Calculated properties

MgSnCl6 (space group R-3) by GGA-PBEsol => volume 23 Å^3/atom
KFeAlH6 (space group P312) by GGA-PBEsol => volume 10 Å^3/atom
Ti2ReGa2 (space group P4/mbm, No. 127) by r²SCAN => volume 15 Å^3/atom
ordered Ta1.75Nb0.25C (space group Pm, No. 6) by PET-MAD-S 1.6 (machine-learned potential) => volume 14 Å^3/atom
Hf2SnSSe5 (space group P3m1, No. 156), -1% biaxial strain in the (0001) plane by HSE06+D3 => volume 25 Å^3/atom
ordered Zr0.5Ti0.5Ag4 (space group C2/m, No. 12) by PET-MAD-S 1.6 (machine-learned potential) => volume 18 Å^3/atom
C6H9N3S2 (space group P21) by r2SCAN+D3(BJ) => volume 11 Å^3/atom
SrTaSb2 (space group R-3m, No. 166) by mBEEF => volume 28 Å^3/atom
TaMoCo5Pt (space group C2) by GGA-PBEsol => volume 12 Å^3/atom
VRuFeIn (space group F-43m, No. 216) by LAK (remark: doubtful: a missing or small moment may come from starting with too little spin, or none) => volume 15 Å^3/atom
2H-Ge by GGA-PBEsol => volume 23 Å^3/atom; vs observed: Ge (Fd-3m): volume 22.64 Å³/atom (298 K, diffraction)
Hf3Zr2WN6 (space group P3m1) by SOGGA11 => volume 11 Å^3/atom